Computed values

SnPbTe2 (P4/nmm) by GGA-PBEsol (remark: without LO-TO splitting) → top zone-centre optical mode 103 cm⁻¹ [measured: Pb0.5Sn0.5Te (alloy, cubic rocksalt, Fm-3m): highest zone-centre phonon = 41.13 cm⁻¹ (300 K, inelastic neutron scattering)]
KFeRuF₆ (Imma) by PBE+U → net magnetic moment μ 0.56 μB/atom
LaLiOS (P4/nmm) by GGA-PBEsol → V/N 17.1 Å^3/atom
ZnAl (R3̄m) by GGA-PBE → electronic density of states near the Fermi level (within about 0.2 eV) 0.339 states/eV per atom, Fermi velocity averaged over the Fermi surface 13.89 10⁵ m/s, relative energy E_rel (reference: Cm structure) -3.85 meV atom⁻¹
PdNi (R3̄m), (0001)-plane biaxial strain: +1.5% by GGA-PBEsol → electronic density of states near the Fermi level (within about 0.2 eV) 1.589 states/eV per atom, Fermi velocity averaged over the Fermi surface 2.894 10⁵ m/s, electron spin polarization in an energy window around EF -76.54 %, maximum spin magnetic moment on a single atom 0.792 μB, elastic strain energy 6.178 meV atom⁻¹, average in-plane stress (tensile positive) 5.248 GPa
diantimony trisulfide, two-dimensional crystal, strained +2.25% along both in-plane axes by HSE06@PBE → calculated bandgap 1.71 eV
CuGaO2 (R3m), +1% uniaxial strain along [1-100] by MACE-MPA-0 (machine-learned potential) → elastic strain energy 0.355 meV atom⁻¹, tension-positive uniaxial stress 0.908 GPa
WMoAl10 (P312), +2% biaxial strain in the (0001) plane, other dimensions held by PET-OMAD-S (machine-learned potential) → elastic strain energy 10.66 meV atom⁻¹, average in-plane stress (tensile positive) 5.389 GPa
In₂Ga₂Se₃Te (P3m1), (0001)-plane biaxial strain: +1% by PBE+D3(BJ) → elastic strain energy 1.233 meV atom⁻¹, average in-plane stress (tensile positive) 0.700 GPa
InAlN2 (P3m1), +2.25% uniaxial strain along [1-100], other dimensions held by GGA-PBEsol (remark: without LO-TO splitting) → top zone-centre optical mode 687 cm⁻¹
LaBiAl₂O₆ (R32), (0001)-plane biaxial strain: +2% by HSE06@PBE → calculated bandgap 3.80 eV
Al₄TeSe₂S (P3m1), under +0.75% shear between [11̄00] and [112̄0] by PBE+D3(BJ) (remark: doubtful) → conduction-band effective mass 0.45 m₀
rock-salt terbium(III) nitride by GGA-PBEsol (remark: doubtful) → electronic density of states near the Fermi level (within about 0.2 eV) 0.907 states/eV per atom, electron spin polarization in an energy window around EF -81.51 %
Pb2HfTiO6 (Pmm2), +2.4% biaxial strain in the (001) plane by GGA-PBE → elastic strain energy 9.314 meV atom⁻¹, average in-plane stress (tensile positive) 4.783 GPa
Mg3F2Br4 (I4/mmm), +1.2% biaxial strain in the (001) plane by GGA-PBEsol → conduction-band effective mass 0.37 m₀
lead zirconate titanate 50/50 (P4/mmm) by AM05 (remark: doubtful) → conduction-band effective mass 0.74 m₀